PET-OMat-S (machine-learned potential) run on Hf2OCl5 (I4/mmm), +1% biaxial strain in the (001) plane finished: average volume per atom = 28.2 Å3/atom
EAM (force field) run on CoPt2Ni9 (P-3m1, #164), +0.5% (0001) biaxial strain finished: average volume per atom = 11.3 Å3/atom
rMS-RPBEl run on Au5In (R32, #155) finished: average volume per atom = 17.7 Å3/atom
PET-OMat-S (machine-learned potential) run on Nb2MoIr3Co6 (Pmmm), +2.4% biaxial strain in the (001) plane finished: average volume per atom = 13.4 Å3/atom
MACE-MPA-0 (machine-learned potential) run on TiPdGe (Pnma), -0.5% biaxial strain in the (100) plane finished: average volume per atom = 15.7 Å3/atom; vs observed: unstrained TiPdGe (P-62m): volume = 15.52 Å³/atom (293 K, diffraction)
PET-MAD-S 1.6 (machine-learned potential) run on RhSn2 (Fddd) finished: average volume per atom = 20.0 Å3/atom; vs observed: RhSn2 (I4/mcm): volume = 19.25 Å³/atom (diffraction)
GGA-PBEsol run on AgAlClBr3 (P1) finished: average volume per atom = 31.0 Å3/atom
HSE run on Y4Au3Sb (I4/mmm, #139) finished: average volume per atom = 24.2 Å3/atom